Simulation summary

## TiCo2In in Fm-3m, on the lattice of HfCo2In
MS2 results
remark: doubtful
net magnetic moment μ: 0.37 μB/atom

## NbFe2Ni in P4/mmm, at 2.5 GPa
LDA (VWN) results
net magnetic moment μ: 0.62 μB/atom

## hexagonal intermetallic MnNbAl in #194
HSEsol results
net magnetic moment μ: 0.90 μB/atom

## NbNi in P4/mmm, on the lattice of NbPt
r2SCAN results
net magnetic moment μ: 0.13 μB/atom

## CsCl-type CoFe, -1% biaxial strain in the (111) plane
LAK results
net magnetic moment μ: 2.41 μB/atom
measured: unstrained CoFe (Pm-3m): saturation moment per atom = 2.4 μB (nearly complete atomic order)

## Co3N in P6322
optB88-vdW results
net magnetic moment μ: 0.56 μB/atom

## tetragonal intermetallic PtRh₄Au₄ in #139
r2SCAN results
net magnetic moment μ: 0.47 μB/atom

## rhombohedral perovskite LaNiO₃
HISS results
net magnetic moment μ: 0.20 μB/atom

## rhombohedral Mg₂Mn₅Se₂Te₅ in #160
PBEsol results
remark: not the ground state
net magnetic moment μ: 1.76 μB/atom

## tetragonal intermetallic Pd₄Ni in #139, +2% uniaxial strain along [110]
LDA results
net magnetic moment μ: 0.36 μB/atom

## orthorhombic YErC₄ (yttrium erbium carbide) in #65, on the lattice of LaYC4
r2SCAN results
remark: doubtful: the cell isn't fully relaxed
net magnetic moment μ: 0.44 μB/atom

## cubic intermetallic CoCuAl₂ in #225, on the lattice of IrCuAl2
optB88-vdW results
remark: doubtful
net magnetic moment μ: 0.00 μB/atom

## Mo2Co3Ni in P-6m2
r2SCAN results
net magnetic moment μ: 0.79 μB/atom

## rhombohedral InFeB₂O₆ in #148
ωB97X results
remark: not the ground state
net magnetic moment μ: 0.50 μB/atom

## cubic intermetallic Ni₇Zn in #225
PBEsol+SOC results
net magnetic moment μ: 0.39 μB/atom

## tetragonal intermetallic MnFeAl₂ in #123, +2% biaxial strain in the (100) plane
r2SCAN+SOC results
net magnetic moment μ: 0.65 μB/atom
measured: unstrained MnFeAl2 (alloy, Pm-3m): saturation moment per atom = 0.44 μB (2 K, SQUID)

## cubic NiSb₂ (nickel diantimonide) in #225, on the lattice of PtSb2
PBEsol results
net magnetic moment μ: 0.00 μB/atom

## Mo2Co3Cu in R-3m
HSEsol results
net magnetic moment μ: 1.17 μB/atom

## Ti2FeB6 in R-3m
r2SCAN+SOC results
net magnetic moment μ: 0.43 μB/atom

## hexagonal intermetallic PtNi₅ in #187, +1.5% biaxial strain in the (0001) plane
HSEsol results
net magnetic moment μ: 0.96 μB/atom

## tetragonal Fe₆ZnGe (iron zinc germanide) in #123
LDA results
net magnetic moment μ: 1.59 μB/atom

## tetragonal intermetallic CoNi₂Ga in #123, -2% uniaxial strain along [001]
PBEsol results
net magnetic moment μ: 0.48 μB/atom

## tetragonal NaTbO₂ (sodium terbium oxide) in #141, +1% biaxial strain in the (001) plane, other dimensions held
PBEsol results
net magnetic moment μ: 1.50 μB/atom

## FePt3B2 in Fmm2
PBEsol results
net magnetic moment μ: 0.41 μB/atom

## rhombohedral RbCeS₂ (rubidium cerium sulfide) in #166
PBEsol+SOC results
net magnetic moment μ: 0.24 μB/atom

## tetragonal intermetallic Fe₅Ni in #123, +3% uniaxial strain along [001], other dimensions held
LDA results
remark: not the ground state
net magnetic moment μ: 2.17 μB/atom

## CuCo5 in P-62m
r2SCAN results
net magnetic moment μ: 1.47 μB/atom

## monoclinic intermetallic Rh₃NiGa₂ in #10, on the lattice of Rh3PtGa2
HSE06 results
net magnetic moment μ: 0.28 μB/atom

## tetragonal LaCrO₄ (lanthanum chromate(V)) in #88
vdW-DF2 results
net magnetic moment μ: 0.17 μB/atom

## monoclinic CaCdVO₄ (calcium cadmium vanadium oxide) in #8
PBEsol results
net magnetic moment μ: 0.14 μB/atom

## Mn4C5 in I4/m
r2SCAN results
net magnetic moment μ: 0.84 μB/atom

## CrNi2PtN in P4/mmm
PBEsol results
net magnetic moment μ: 0.41 μB/atom